At the DFT (r2SCAN) level, tin(IV) oxide (SnO₂) (No. 4) (remark: without LO-TO splitting) shows a highest-frequency Γ mode without LO–TO splitting of 933 cm^-1. In the lab, SnO2 (P42/mnm) shows a highest zone-centre phonon of 781 cm⁻¹ (Raman).
At the HSE12 level, Sc₃HfSn₂N₂ (No. 156) shows a near-Fermi-level density of states (DOS, window half-width ≈ 0.2 eV) of 0.270 states/eV per atom.
According to PBE0, HgSnAs2 (I-42d) has a cell volume per atom of 28.4 Å³ per atom.
At the rVV10 level, VPtTe₄ (No. 164) shows a C13 of 30.16 GPa, a C33 of 52.76 GPa, a C44 of 19.39 GPa, a highest spin moment of any atom of 1.792 Bohr magnetons and a Poisson's ratio νH in the Hill approximation of 0.340.
According to DFT (r2SCAN), shandite-type Ni₃In₂Se₂ (-0.75% biaxial strain in the (11-20) plane) has a cell volume per atom of 17.0 Å³ per atom.
At the DFT (r2SCAN) level, GaAl₂As₃ (No. 119) (+2% uniaxial strain along [001]) shows a strain energy per atom of 2.438 meV per atom and a tension-positive uniaxial stress of 1.725 GPa.
At the DFT (PBEsol) level, SrCaLa₂Rh (No. 123) shows a cell volume per atom of 36.1 Å³ per atom.
According to N12, VGeBi (No. 107) has an elastic Debye temperature θD of 281.2 K.
According to hybrid DFT (HSE06), YNi₃Al₄ (No. 229) has a near-Fermi-level density of states (DOS, window half-width ≈ 0.4 eV) of 0.585 states/eV per atom.
According to r2SCAN+rVV10, FrRuF6 (R-3) (remark: doubtful) has a hole conductivity effective mass (directional harmonic mean) of 4.275 m_e.
At the DFT (PBEsol) level, ScCu₃Ga₂O₆ (No. 164) (remark: doubtful: two programs disagree under PBEsol) shows a c-axis lattice thermal conductivity at room temperature of 18.23 W/(m·K).
According to hybrid DFT (HSE06), Li₃CuCl₄ (No. 121) has a me* of 0.46 m_e.